DFT results

Task: estimate the PBE result for ordered PbS0.25Se0.75 [#123] (-4.5% strain along the [001] axis, no transverse cell relaxation) (remark: doubtful: the gap is so narrow that the bands may be crossed or inverted).
Answer: theoretical E_gap 0.13 eV

Q: What does PBE give for gadolinium monoantimonide [#139]?
A: The theoretical E_gap is 0.00 eV.

Task: estimate the PBEsol result for ordered Hf0.5Ti0.5Ge [#166].
Answer: theoretical E_gap 0.00 eV

Task: estimate the HSE06@PBE result for CdB2HfO6 [#148] (+2.4% biaxial strain in (0001), no Poisson relaxation).
Answer: theoretical E_gap 5.27 eV

Q: What does PBE give for the gallium aluminum oxide GaAlO3 [#161] (-1% (0001) biaxial strain)?
A: The theoretical E_gap is 3.78 eV.
When GaAlO3 (alloy, R-3c) is measured, the band gap is 6.45 eV (film, XPS energy-loss onset).

Task: estimate the PBE+D3(BJ) result for ordered Al0.125In0.875P [#187].
Answer: theoretical E_gap 0.00 eV

Q: What does GW (G0W0@PBE) give for HgZnPI [#25]?
A: The theoretical E_gap is 2.04 eV.

Q: What does HSE06 give for high tridymite (silicon(IV) oxide) (-3% [1-100] uniaxial strain)?
A: The theoretical E_gap is 7.07 eV.
Measurements on unstrained SiO2 (hexagonal, P3121) find a band gap of 8.9 eV (direct).

Task: estimate the HSE06 result for the hafnium platinum sulfide HfPtS4 [#10].
Answer: theoretical E_gap 1.32 eV

Task: estimate the rSCAN result for the strontium palladium oxide Sr2PdO3 [#71].
Answer: theoretical E_gap 0.48 eV

Task: estimate the PBEsol0 result for the gallium aluminum phosphide GaAl2P3 [#156].
Answer: theoretical E_gap 2.91 eV

Q: What does HSEsol give for the gallium aluminum nitride Ga2AlN3 [#156] (P3m1 ordering, 33% unlike pairs)?
A: The theoretical E_gap is 3.74 eV.
Measurements on Ga2AlN3 (alloy, P63mc) find a band gap of 4.09 eV (film, photoluminescence peak).

Q: What does HSE03 give for Zn4S2SeTe [#1] (P1 ordering, 58% unlike pairs)?
A: The theoretical E_gap is 1.59 eV.

Task: estimate the TPSS result for ordered InTe0.5Se0.5 [#123].
Answer: theoretical E_gap 0.00 eV

Task: estimate the HSE06@PBE result for MgZn2O3 [Imm2].
Answer: theoretical E_gap 3.27 eV
Measurements on MgZn2O3 (alloy, P63mc) find a band gap of 3.99 eV (film, optical transmission).

Q: What does AM05 give for chalcopyrite magnesium silicon diphosphide [#122]?
A: The theoretical E_gap is 1.18 eV.
As measured, it has a band gap of 2.34 eV (chalcopyrite, UV-vis-NIR transmittance).

Q: What does HSE06@PBE give for AlBN2 [#156] (-4.5% (0001) biaxial strain)?
A: The theoretical E_gap is 4.47 eV.

Task: estimate the HSE06 result for the lanthanum aluminum tantalum oxide LaAlTa2O8 [#5] (-1% (100) biaxial strain).
Answer: theoretical E_gap 4.93 eV

Q: What does rev-vdW-DF2 give for WMo3S3Te5 [Pm] (-0.8% biaxial strain in the (001) plane)?
A: The theoretical E_gap is 0.76 eV.

Task: estimate the RPBE+D3 result for Ag2CuClBr2 [#156].
Answer: theoretical E_gap 0.17 eV

Q: What does HSE06@PBE give for Cs2Na2Sb2O5 [#8]?
A: The theoretical E_gap is 3.74 eV.

Q: What does HSEsol give for wurtzite-stannite copper zinc tin sulphide?
A: The theoretical E_gap is 1.18 eV.

Task: estimate the LDA result for zirconium pentatelluride [#63] (+2% [100] uniaxial strain).
Answer: theoretical E_gap 0.00 eV
In experiments on unstrained ZrTe5 (Cmcm), the optical gap is 0.07 eV (single crystal, sample B, sample-dependent absorption onset, optical conductivity).

Q: What does GW (G0W0@PBE) give for the sodium indium sulfide NaInS2 [#166] (+2.4% (0001) biaxial strain)?
A: The theoretical E_gap is 2.64 eV.
Experimentally, unstrained NaInS2 (R-3m) has a band gap of 2.3 eV.

Q: What does LDA give for the hafnium tantalum carbide HfTaC2 [#12] (ordered, space group C2/m)?
A: The theoretical E_gap is 0.00 eV.

Q: What does r2SCAN+rVV10 give for ZrNiAl-type YPdAl?
A: The theoretical E_gap is 0.00 eV.

Task: estimate the PBEsol result for GeSi9 [I-4].
Answer: theoretical E_gap 0.46 eV

Task: estimate the LAK result for ordered Hf0.5Zr0.5O2 [#115] (+2.4% (001) biaxial strain).
Answer: theoretical E_gap 4.44 eV

Task: estimate the LAK result for HfSiGe2 [R3m].
Answer: theoretical E_gap 0.35 eV

Q: What does PBEsol give for 8H-zinc monosulfide (-4.5% (0001) biaxial strain)?
A: The theoretical E_gap is 2.01 eV.
As measured, unstrained ZnS (8H, P63mc) has a band gap of 3.83 eV.

Task: estimate the r2SCAN result for SiGe [Fmmm].
Answer: theoretical E_gap 0.19 eV
Measurements on Si0.5Ge0.5 (alloy, amorphous) find an optical gap of 1.43 eV (film, hydrogenated a-Si,Ge:H, about 50 at.% Ge, magnetron sputtered, Tauc plot).

Task: estimate the rSCAN result for the strontium iron nickel oxide Sr2FeNiO6 [#123] (shear strain of +3.38% between the [001] and [100] directions).
Answer: theoretical E_gap 0.00 eV